Simulation summary

hexagonal CuInO2 in P63/mmc, No. 194, constrained to the CuGaO2 lattice | LDA | calculated direct band gap 1.514 eV
zinc-blende CdS, under 1 GPa pressure | LDA | calculated direct band gap 0.878 eV [experiment: CdS (sphalerite, F-43m) at ambient pressure: band gap 2.42 eV (298 K)]
fluorite CaF2 | HSE06@PBE | calculated direct band gap 9.701 eV [experiment: smallest direct gap 12.1 eV (far-UV reflectance)]
trigonal InGa2N3 in P3m1, No. 156 | LDA | calculated direct band gap 0.587 eV
AlN in F-43m | GW (G0W0@PBE) | calculated direct band gap 5.762 eV [experiment: AlN (F-43m): smallest direct gap 5.93 eV (film, spectroscopic ellipsometry)]
CaMg2Bi2 in P-3m1, at 1 GPa | HSE06@PBE | calculated direct band gap 1.267 eV
zinc-blende AlP in F-43m, -0.8% biaxial strain in the (110) plane | HSE06@PBE | calculated direct band gap 4.183 eV [experiment: unstrained AlP (F-43m): smallest direct gap 3.62 eV]
trigonal TaInN2 in P3m1, No. 156 | HSE06+D3(BJ)-ATM | calculated direct band gap 0.442 eV
trigonal ScInAlN3 in P3m1, No. 156, +1% strain applied along the [0001] axis | HSE03 | calculated direct band gap 3.241 eV
CaZn2As2 in P-3m1, on the lattice of CaZn2P2 | r2SCANh | calculated direct band gap 1.868 eV
trigonal SiC in P3m1, No. 156, +1.5% equibiaxial strain in (0001) | GW (G0W0@PBE) | calculated direct band gap 3.232 eV [experiment: unstrained SiC (3C, F-43m): smallest direct gap 6.0 eV (298 K)]
tetragonal Bi2O2Se in I4/mmm, No. 139, +2.25% equibiaxial strain in (001) | HSE06@PBE | calculated direct band gap 1.923 eV